First-principles data

compound & space group & functional & remark & result & measured \\
\hline
HoVO4 & I41/amd & rVV10 & - & bulk elastic modulus 138 GPa & bulk modulus 143 GPa (powder, high-pressure X-ray diffraction in argon) \\
sulvanite Cu3VS4 & P-43m & vdW-DF2 & without LO-TO splitting & highest-frequency Γ mode without LO–TO splitting 399 1/cm & - \\
cattierite (cobalt disulfide) & - & rev-vdW-DF2 & - & Co spin moment 0.86 μB & ordered moment 0.9 μB (pyrite type, for Co, neutron diffraction and NMR) \\
baddeleyite (zirconia) & - & rVV10 & - & formation enthalpy -3.65 eV atom⁻¹ & formation enthalpy -1100.6 kJ/mol, or -3.8023 eV/atom (monoclinic, 298 K) \\
skutterudite cobalt triarsenide & Im-3 & BEEF-vdW & - & elastic constant C33 223 GPa; elastic constant C44 73.8 GPa; elastic constant C66 73.8 GPa & - \\
brucite (magnesium hydroxide) & - & PET-MAD (a learned potential that was trained on r2SCAN), at its own relaxed structure and not DFT's & - & formation enthalpy -1.88 eV atom⁻¹ & formation enthalpy -924.8 kJ/mol, or -1.917 eV/atom (298.15 K, assessed experimental reference value) \\
β-magnesium silicide & - & revPBE+D3 & without LO-TO splitting & highest-frequency Γ mode without LO–TO splitting 308 1/cm & highest zone-centre phonon 266.9 cm⁻¹ (300 K, infrared-active TO mode) \\
WOF4 & P-1 & vdW-DF2 & - & formation enthalpy -2.85 eV atom⁻¹ & WOF4 (C2/m): formation enthalpy -1500 kJ/mol (alkaline hydrolysis calorimetry) \\
fcc silver & - & OFR2 & - & elastic constant C33 141 GPa; elastic constant C44 48.7 GPa; elastic constant C66 48.7 GPa & C44 45.4 GPa (cubic, 298 K) \\
double perovskite Ba2YbTaO6 & - & revPBE+D3 & - & Yb spin moment 0.84 μB & - \\
CsCl-type LaAg & Pm-3m & MACE-MPA-0 (a learned potential that was trained on PBE), at its own relaxed structure and not DFT's & - & average volume per atom 28.1 Å^3/atom & volume 26.58 Å³/atom (diffraction) \\
8H hexagonal perovskite LiBa4Ta3O12 & - & hybrid DFT (HSE06) & of the electrons alone, at long wavelengths & refr. index 2.03; birefringence magnitude 0.0587 & - \\
Na7Co2O6 & C2/c & r2SCAN+rVV10 & - & energy of cohesion 3.79 eV atom⁻¹ & - \\
cesium tetrachlorocuprate & Pnma & B3LYP & - & average volume per atom 36.7 Å^3/atom & volume 32.86 Å³/atom (diffraction) \\
reedmergnerite (NaSi3BO8) & - & SCAN & - & bulk elastic modulus 77 GPa & bulk modulus 69.8 GPa (triclinic feldspar, B ordered in T1o, single crystal, 300 K, high-pressure single-crystal X-ray diffraction) \\
Sr2SnS3F2 & Pnma & HSEsol & - & average volume per atom 20.3 Å^3/atom & volume 20.79 Å³/atom (diffraction) \\